DFT results

- Fe-Co-Pt-Ni compound Fe3Co2Pt2Ni5 in Pmm2, neutral Co on the Pt site (Co(Pt)) (next to 4 Co, 4 Fe, 2 Ni and 2 Pt), cell size N_atoms = 48: DFT (PBEsol) density of states within about 0.4 eV of the Fermi level 0.852 states/eV per atom, spin polarisation near the Fermi level -41.69 %, net spin moment of the cell 63.08 μB, largest spin moment on one atom 2.927 μB
- V-Cr compound VCr3 in Cmcm: hybrid DFT (HSE06) computed band gap 0.0 eV
- MgZn2-type ScTc2: DFT (r2SCAN) computed band gap 0.0 eV [measured: band gap = 0 eV (a metal, no gap)]
- WMo2SnS8 in P-6m2, Br substituting for S (site 1 of 4), 1 in 24: MACE-MPA-0 (machine-learned potential) (remark: doubtful: it includes the strain energy of another functional's geometry) substitution energy 0.9 eV